- Al3GaO6 [Pc], +1% uniaxial strain along [010]: DFT-PBEsol volume 8.7 Å³/atom
- InZn [Fd-3m]: DFT-HSE06 calculated band gap 0.00 eV
- Ba6ZrS8 [Fm-3m]: rVV10 (remark: doubtful: it includes the strain energy of another functional's geometry) energy of formation -2.16 eV/atom
- KBiS2 [P-3m1]: WC calculated band gap 1.17 eV; vs lab value: KBiS2 (R-3m): band gap 1.55 eV (powder, diffuse reflectance)